Simulation summary

DFT-r2SCAN predicts that Pd6PtHg2Tl (Cmmm) has a volume of 16.6 Å³ per atom.

DFT-r2SCAN predicts that ThOF2 (Pnma) has a volume of 14.0 Å³ per atom.

In experiments on AgCrSe2 (R3m), the smallest direct gap is 0.84 eV (film, 100 nm, optical absorption edge). DFT-HSE06 gives AgCrSe2 (P63mc) a computed least direct gap of 1.57 eV.

r²SCAN+U gives LiFePO5 (C2/m) a density of 1.96 g/cm³ and an energy above competing phases of 277 meV/atom.